DFT (PBEsol) run on fluorite-type lutetium dihydride in Fm-3m, under biaxial strain of -3% in the (001) plane, other dimensions fixed (remark: without LO-TO splitting) finished: top zone-centre optical mode = 1284 cm-1 [expt.: unstrained LuH2 (Fm-3m): highest zone-centre phonon 1200 cm⁻¹ (powder, Raman spectroscopy)]
PET-OMAD-S (machine-learned potential) run on Cs2Sn2Cl5Br in Cmmm (remark: without LO-TO splitting) finished: top zone-centre optical mode = 232 cm-1
rev-vdW-DF2 run on Sn2GeSe6 in P-31m, +2.4% biaxial strain in the (0001) plane, other dimensions held (remark: without LO-TO splitting) finished: top zone-centre optical mode = 236 cm-1
MACE-MPA-0 (machine-learned potential) run on CuAlC2O6 in R-3, +1.5% biaxial strain in the (0001) plane, other dimensions held (remark: without LO-TO splitting) finished: top zone-centre optical mode = 1339 cm-1
PBE+D3(BJ) run on NaH2N in P42/ncm (remark: without LO-TO splitting) finished: top zone-centre optical mode = 3291 cm-1 [expt.: NaH2N (Fddd): highest zone-centre phonon 3258 cm⁻¹ (powder, 295 K, Raman spectroscopy)]
MACE-MPA-0 (machine-learned potential) run on AuInS2 in P3m1 (remark: without LO-TO splitting) finished: top zone-centre optical mode = 271 cm-1
PET-OMat-S+D3(BJ) (machine-learned potential) run on InAlAsSb in P3m1, +1% uniaxial strain along [11-20] (remark: without LO-TO splitting) finished: top zone-centre optical mode = 300 cm-1
DFT (r2SCAN) run on Al4PAs2Sb in P3m1 (remark: without LO-TO splitting) finished: top zone-centre optical mode = 437 cm-1
optB88-vdW run on BaSnO2 in P4mm (remark: without LO-TO splitting) finished: top zone-centre optical mode = 291 cm-1
PET-OMat-S (machine-learned potential) run on fluorite-type CoSi2 in Fm-3m, +2% biaxial strain in the (001) plane (remark: without LO-TO splitting) finished: top zone-centre optical mode = 324 cm-1
PET-MAD-S 1.6 (machine-learned potential) run on LiPSe2 in Cm (remark: without LO-TO splitting) finished: top zone-centre optical mode = 401 cm-1
DFT (PBE) run on SiGe in P-3m1 (remark: without LO-TO splitting) finished: top zone-centre optical mode = 467 cm-1 [expt.: Si0.5Ge0.5 (diamond-type random alloy, Fd-3m): highest zone-centre phonon 490 cm⁻¹ (film, 300 K, Raman scattering)]
Vashishta (force field) run on high quartz (silica), under biaxial strain of -1.5% in the (10-10) plane (remark: without LO-TO splitting) finished: top zone-centre optical mode = 633 cm-1 [expt.: unstrained SiO2 (P42/mnm): highest zone-centre phonon 966.2 cm⁻¹ (Raman)]
PET-OMAD-S (machine-learned potential) run on In2AsP in P-4m2, under biaxial strain of +1.2% in the (001) plane (remark: without LO-TO splitting) finished: top zone-centre optical mode = 293 cm-1
DFT (LDA) run on indium monotelluride in I4/mcm, under biaxial strain of +3% in the (001) plane (remark: without LO-TO splitting) finished: top zone-centre optical mode = 189 cm-1
DFT (PBEsol) run on SnSi3 in P-3m1 (remark: without LO-TO splitting) finished: top zone-centre optical mode = 468 cm-1